formula & space group & theory & computed band gap [eV] & experimental value \\
\hline
CuLaPd₂ & Cmcm & PBE & 0.00 & - \\
Mg₃NSb & Pm3̄m & HSE06 & 1.41 & Mg3NSb (Pm-3m): smallest direct gap = 1.3 eV (film, 295 K, optical absorption onset) \\
cubic perovskite cesium tin bromide & - & HSEsol & 0.62 & - \\
sulvanite-type Cu3TaSe4 & P-43m & HSE06 & 2.45 & band gap = 2.43 eV (powder, optical absorption) \\